Calculations on ScB₃O₆ (C2) with r2SCAN+rVV10 yield a net spin moment of 0.00 Bohr magnetons per atom.

Calculations on Sr3V2O8 (R-3m) with r2SCAN+rVV10 yield a net spin moment of 0.00 Bohr magnetons per atom.

Calculations on alpha-PbO2-type magnesium fluoride with r2SCAN yield a net spin moment of 0.00 Bohr magnetons per atom.

Calculations on TiMnMgS₄ (Imma) with r2SCAN (remark: the magnetic order is undecided) yield a net spin moment of 0.71 Bohr magnetons per atom.

With r2SCAN, we obtain for SnAl₃La₂ (Pmm2) a net spin moment of 0.00 Bohr magnetons per atom.

Calculations on InNb2O6 (C2/m) with r2SCAN yield a net spin moment of 0.00 Bohr magnetons per atom.

Calculations on BiRb₃O₃ (P2₁3) with r2SCAN+rVV10 yield a net spin moment of 0.00 Bohr magnetons per atom.

Calculations on SnHgRb₂Te₄ (I4̄2m) with HSE06 yield a net spin moment of 0.00 Bohr magnetons per atom.

With r2SCAN, we obtain for IrLaO₄ (P2₁/c) (remark: the magnetic order is undecided) a net spin moment of 0.00 Bohr magnetons per atom.

Calculations on Sc7In3 (Cmmm) with r2SCAN yield a net spin moment of 0.00 Bohr magnetons per atom.

With rev-vdW-DF2, we obtain for PtHo₂Br₂ (R3̄m) (remark: 4f moments left out) a net spin moment of 0.00 Bohr magnetons per atom.

Calculations on SnBeAsP (Cc) with r2SCANh yield a net spin moment of 0.00 Bohr magnetons per atom.

With HSE06, we obtain for cadmium titanate (CdTiO₃) (Pnma) a net spin moment of 0.00 Bohr magnetons per atom.

With r2SCAN, we obtain for Pr3TbO6 (R-3) (remark: 4f moments left out) a net spin moment of 0.00 Bohr magnetons per atom.

Calculations on UCoSn (P-62m) with r2SCAN yield a net spin moment of 0.71 Bohr magnetons per atom. In the lab, UCoSn (P-62m) shows a saturation moment per atom of 0.4033 μB.

Calculations on Th₃BaAs₄ (P6₃/mmc) with r2SCAN+rVV10 yield a net spin moment of 0.00 Bohr magnetons per atom.

With r2SCAN+rVV10, we obtain for AlGaSb₂ (I4̄2d) a net spin moment of 0.00 Bohr magnetons per atom.

Calculations on Sr2Rh3Ga (R-3m) with r2SCAN yield a net spin moment of 0.00 Bohr magnetons per atom.

Calculations on iron(II) oxide (FeO) (C2/c) with r2SCAN+U yield a net spin moment of 0.00 Bohr magnetons per atom.

Calculations on TcNbZr (I4mm) with r2SCAN yield a net spin moment of 0.00 Bohr magnetons per atom.

Calculations on fcc nickel with revTPSS yield a net spin moment of 0.65 Bohr magnetons per atom. As measured, it has a saturation moment per atom of 0.616 μB (fcc, ground state, T = 0).

Calculations on NbMg₂N₂ (P3̄m1) with r2SCAN+rVV10 yield a net spin moment of 0.00 Bohr magnetons per atom.

With r2SCAN+rVV10, we obtain for SrC₄H₄O₆·H₂O (P2₁) a net spin moment of 0.00 Bohr magnetons per atom.

With r2SCAN, we obtain for ZnCuZr₄ (P4/mcc) a net spin moment of 0.00 Bohr magnetons per atom.